[DFT (r2SCAN)] C3Hf4Se (space group Cmmm): atomic volume = 14.2 A^3/atom
[r2SCAN+D3(BJ)] O2Se (space group C2/c): atomic volume = 14.7 A^3/atom [measured: O2Se (P42/mbc): volume = 14.58 Å³/atom (139 K, diffraction)]
[rMS-RPBEl] FeLuZn4 (space group F-43m): atomic volume = 15.2 A^3/atom
[DFT (r2SCAN)] CuSnU (space group P63/mmc), biaxial ε∥ = +2%, (0001) plane: atomic volume = 20.6 A^3/atom
[DFT (r2SCAN)] InAlPAs (space group I41md): atomic volume = 19.9 A^3/atom
[HSE06+D3] Pt5S8Se2 (space group P-3m1), pressure: 1 GPa: atomic volume = 18.3 A^3/atom
[DFT (r2SCAN)] delafossite AgInO2: atomic volume = 14.8 A^3/atom [measured: volume = 14.63 Å³/atom (diffraction)]
[MACE-MPA-0 (machine-learned potential)] BaO8P2Se (space group C2/m), biaxial ε∥ = -3%, (001) plane: atomic volume = 14.0 A^3/atom
[DFT (PBEsol)] N2O5Zr4 (space group I4cm), biaxial ε∥ = +1%, (110) plane: atomic volume = 11.9 A^3/atom
[DFT (r2SCAN)] Mg2CdS2Te (space group Cmc21): atomic volume = 26.5 A^3/atom
[WC] As2In4NP (space group P-4m2): atomic volume = 24.3 A^3/atom
[MACE-MPA-0 (machine-learned potential)] Mn3Zn11 (space group Immm): atomic volume = 14.9 A^3/atom